[HSE06 hybrid DFT] As2Te2Se (P21/c): calculated smallest direct band-gap energy Eg,dir = 1.04 eV
[HSE06+D3] AsTeBr (R3m): calculated smallest direct band-gap energy Eg,dir = 1.51 eV, calculated energy gap including spin-orbit interaction = 1.23 eV, ρ_calc = 5.72 g/cm^3, energy relative to competing phases = 7 meV atom⁻¹
[HSE06 hybrid DFT] La4Hf3O12 (R-3): calculated smallest direct band-gap energy Eg,dir = 5.92 eV
[HSE06 hybrid DFT] BaSrO2 (Fd-3m): calculated smallest direct band-gap energy Eg,dir = 3.84 eV
[HSE06 hybrid DFT] La4O5Te (I-4m2): calculated smallest direct band-gap energy Eg,dir = 2.19 eV
[HSE06+D3] LaF2 (P63/mmc): calculated smallest direct band-gap energy Eg,dir = 2.09 eV, ρ_calc = 5.94 g/cm^3, energy relative to competing phases = 234 meV atom⁻¹
[HSE06 hybrid DFT] AlSbO4 (Cmm2): calculated smallest direct band-gap energy Eg,dir = 1.14 eV, ρ_calc = 5.79 g/cm^3, energy relative to competing phases = 40 meV atom⁻¹
[HSE06+D3] Li2VTe2 (R-3m): calculated smallest direct band-gap energy Eg,dir = 2.54 eV, ρ_calc = 5.13 g/cm^3, energy relative to competing phases = 78 meV atom⁻¹
[HSE06 hybrid DFT] Tl3VO4 (Imm2): calculated smallest direct band-gap energy Eg,dir = 3.41 eV
[HSE06 hybrid DFT] HgGa2O4 (Pnma): calculated smallest direct band-gap energy Eg,dir = 3.24 eV
[HSE06 hybrid DFT] Tl8Cd3Zn9Te16 (P1): calculated smallest direct band-gap energy Eg,dir = 1.94 eV
[HSE06 hybrid DFT] AgCuZn2Au2Si2Te8 (P1): calculated smallest direct band-gap energy Eg,dir = 1.16 eV
[r2SCAN meta-GGA] TiGeF6 (Cc): calculated smallest direct band-gap energy Eg,dir = 3.87 eV
[DFT (PBEsol)] NaNbO3 (R3c): calculated smallest direct band-gap energy Eg,dir = 2.73 eV; vs lab value: NaNbO3 (Pbcm): smallest direct gap = 4.45 eV (295 K, spectroscopic ellipsometry)
[HSE06 hybrid DFT] Be2(BO3)(OH) (Pbca): calculated smallest direct band-gap energy Eg,dir = 7.77 eV
[HSE06 hybrid DFT] Be3PtTe4 (P42/mmc): calculated smallest direct band-gap energy Eg,dir = 2.60 eV
[HSE06 hybrid DFT] Pt2HfO6 (Pmn21): calculated smallest direct band-gap energy Eg,dir = 2.34 eV
[PBE0] AcZrNbO6 (P21/c): calculated smallest direct band-gap energy Eg,dir = 5.74 eV, calculated energy gap including spin-orbit interaction = 5.65 eV, ρ_calc = 6.73 g/cm^3, energy relative to competing phases = 25 meV atom⁻¹
[HSE06 hybrid DFT] BiSbS4 (C2/m): calculated smallest direct band-gap energy Eg,dir = 1.77 eV
[HSE06 hybrid DFT] Zn4W4Mo3N14 (P-6m2): calculated smallest direct band-gap energy Eg,dir = 1.69 eV
[HSEsol] BaZn3O4 (Cmc21): calculated smallest direct band-gap energy Eg,dir = 3.35 eV, ρ_calc = 6.28 g/cm^3, energy relative to competing phases = 36 meV atom⁻¹
[HSE06 hybrid DFT] InGeAsS (P3m1): calculated smallest direct band-gap energy Eg,dir = 1.20 eV
[HSE06 hybrid DFT] 4H-GaN: calculated smallest direct band-gap energy Eg,dir = 3.06 eV, calculated energy gap including spin-orbit interaction = 3.06 eV; vs lab value: GaN (2H, P63mc): band gap = 3.39 eV (direct), band gap = 3.4 eV
[HSE06 hybrid DFT] NaInTe2 (I-42d): calculated smallest direct band-gap energy Eg,dir = 2.12 eV
[HSE06 hybrid DFT] anatase HfO2 (I41/amd): calculated smallest direct band-gap energy Eg,dir = 6.39 eV; vs lab value: HfO2 (monoclinic, P21/c): smallest direct gap = 5.61 eV (powder, 300 K, diffuse reflectance)
[HSE06 hybrid DFT] Ba3SnS (R3c): calculated smallest direct band-gap energy Eg,dir = 1.04 eV
[HSE06 hybrid DFT] MgCdSnGeP4 (I-4): calculated smallest direct band-gap energy Eg,dir = 1.98 eV, calculated energy gap including spin-orbit interaction = 1.96 eV, ρ_calc = 3.96 g/cm^3, energy relative to competing phases = 5 meV atom⁻¹
[HSEsol] Ga4SiTe4 (I-4): calculated smallest direct band-gap energy Eg,dir = 1.99 eV, calculated energy gap including spin-orbit interaction = 1.37 eV, ρ_calc = 5.38 g/cm^3, energy relative to competing phases = 38 meV atom⁻¹
[HSE06 hybrid DFT] CsRb4GeAs3 (Pnma): calculated smallest direct band-gap energy Eg,dir = 0.98 eV, ρ_calc = 3.71 g/cm^3, energy relative to competing phases = -14 meV atom⁻¹
[HSE06 hybrid DFT] AgMg2AlSe4 (I-42m): calculated smallest direct band-gap energy Eg,dir = 2.95 eV
[r2SCANh] Hg2Zn3S5 (Imm2): calculated smallest direct band-gap energy Eg,dir = 1.77 eV, calculated energy gap including spin-orbit interaction = 1.77 eV, ρ_calc = 5.76 g/cm^3, energy relative to competing phases = 22 meV atom⁻¹
[HSE06 hybrid DFT] Ga3Al5O12 (Cm): calculated smallest direct band-gap energy Eg,dir = 5.52 eV, calculated energy gap including spin-orbit interaction = 5.41 eV, ρ_calc = 4.58 g/cm^3, energy relative to competing phases = 8 meV atom⁻¹